First-principles data

Crystal & Space group & System & Theory & Remark & Result & experimental value \\
\hline
V₆C₃N & R3 & - & DFT-PBEsol & without LO-TO splitting & top zone-centre optical mode 723 cm⁻¹ & - \\
NaAlSe2 & I4/mcm & - & DFT-r2SCAN & - & cell volume per atom 23.1 Å3/atom & NaAlSe2 (C2/c): volume 24.88 Å³/atom (diffraction) \\
CdZn₅Te₆ & R3m & - & r2SCAN+rVV10 & - & directionally averaged hole effective mass (harmonic mean) 0.335 m0 & - \\
monoclinic As₂Se₃ & P2₁/c & -2% uniaxial strain along [001] & MACE-MPA-0+D3(BJ) (machine-learned potential) & doubtful: it relaxed to a cell whose proportions differ from the given one's by over 8% & cell volume per atom 25.5 Å3/atom & unstrained As2Se3 (P21/c): volume 25.62 Å³/atom (diffraction) \\
Bi₃SbSe₆ & R3m & - & GFN1-xTB (tight binding) & without LO-TO splitting & top zone-centre optical mode 240 cm⁻¹ & - \\
SrMg₂Pb₂ & I4/mmm & - & DFT-HSE06 & - & frequency of the lowest Γ-point optical mode (negative values denote imaginary frequencies) 41.03 cm⁻¹ & - \\
K₂MgH₃F & Immm & at 3 GPa & HSE06+BSE & - & binding energy E_bind of the lowest momentum-direct exciton 0.812 eV; energy of the first bright exciton 4.402 eV; BSE refractive index at 589 nm 1.882 & - \\
Co₅Ir & C2/m & - & PBEsol+SOC & - & electronic DOS in a window of about ±0.2 eV centered on the Fermi energy 1.337 states/eV per atom; maximum atom-resolved spin moment 1.621 Bohr magnetons; largest absolute orbital contribution to an atom's magnetic moment 0.087 Bohr magnetons & - \\